Within r2SCAN, the (10-10) surface of Sr3ZnSb2O9 (P-3m1) (remark: may be polar) is found to have a surface energy γ of 1.7 J/m2.
Within r2SCAN+rVV10, thortveitite-type Y2Si2O7 is found to have a bulk elastic modulus of 149 GPa. Experiment gives Y2Si2O7 (γ, P21/c) a bulk modulus of 112 GPa (ceramic).
Ca2Ir6B (Fm-3m, no. 225) was studied in r2SCAN, where its bulk elastic modulus equals 215 GPa.
C15 LaRu2 was studied in PBEsol, where its density equals 10.32 g cm⁻³, its energy relative to competing phases equals 52 meV/atom and its density of states at the Fermi level equals 1.27 per eV per atom.
InTeSe (P2_1/c, no. 14) was studied in r2SCAN+rVV10, where its volume equals 31 Å3/atom.
ScV2O4 (I4_1/amd, no. 141) was studied in r2SCAN+U, where its net magnetic moment μ equals 0.0 μB per atom.
The (311) surface of Sc2FeRh5B2 (P4/mbm) was studied in r2SCAN, where its workfunction equals 4.2 eV.
Within the RPA on the volume (on r2SCAN's orbitals), Bi2GeTe4 (R-3m) is found to have a V_RPA of 32.09 Å3/atom. When it is measured, the volume is 29.61 Å³/atom (diffraction).
Within r2SCAN, the ZrInSn (021) surface (Cmcm, no. 63) is found to have a workfunction of 4.0 eV.
Within r2SCANh, Al2O3 (Pbcn, no. 60) is found to have a volume of 8 Å3/atom. In the lab, Al2O3 (R-3c) shows a volume of 8.48 Å³/atom (diffraction).
Within r2SCAN+U, CaV2O5 (Pmmn) is found to have a heat of formation of -2.8 eV per atom.
zinc blende GaSb was studied in r2SCAN, where its density equals 5.52 g cm⁻³, its energy relative to competing phases equals -235 meV/atom and its cohesion energy equals 2.93 eV per atom. In the lab, it shows a density of 5.6 g/cm³ and a cohesive energy of 580 kJ/mol (zinc blende).
LiAgF2 (R-3m, no. 166) was studied in r2SCAN+rVV10, where its volume equals 12 Å3/atom.
ScCo2Si2 (I4/mmm, no. 139) was studied in r2SCAN, where its bulk elastic modulus equals 172 GPa.
the CaCo2Ge2 (105) surface (I4/mmm, no. 139) was studied in r2SCAN, where its surface energy γ equals 1.2 J/m2.
Within r2SCAN+rVV10, SrCa2P2 (P-3m1, no. 164) is found to have a net magnetic moment μ of 0.0 μB per atom.
Within r2SCAN, NaBiO2 (C2/c, no. 15) is found to have a heat of formation of -1.5 eV per atom.
Ga2SnTe (I-42d, no. 122) was studied in r2SCAN+rVV10, where its density equals 5.43 g cm⁻³, its energy relative to competing phases equals 41 meV/atom and its cohesion energy equals 3.18 eV per atom.
Within r2SCAN+rVV10, Sr2Ca2P2O (I4/mmm, no. 139) is found to have a heat of formation of -2.0 eV per atom.
Ti3Tc2Sn (P-3m1, no. 164) was studied in r2SCAN, where its volume equals 16 Å3/atom.
MgZn3S4 (P-43m, no. 215) was studied in AFQMC on cohesion (with the RPA's size correction), where its AFQMC cohesive energy equals 3.38 eV per atom and its correlation share of E_coh equals 34 %.
Ti3Co2Ga3 (P-62m, no. 189) was studied in r2SCAN, where its bulk elastic modulus equals 145 GPa.
Within HSE06, Sm4O4Se3 (Amm2) (remark: 4f levels left out) is found to have a computed VBM–CBM gap of 2.1 eV. Measurements on it find an optical gap of 1.9 eV (roughly, at an unstated temperature, by diffuse reflectance).
CuAl2Cr3S8 (R3m, no. 160) was studied in r2SCAN, where its computed VBM–CBM gap equals 1.3 eV.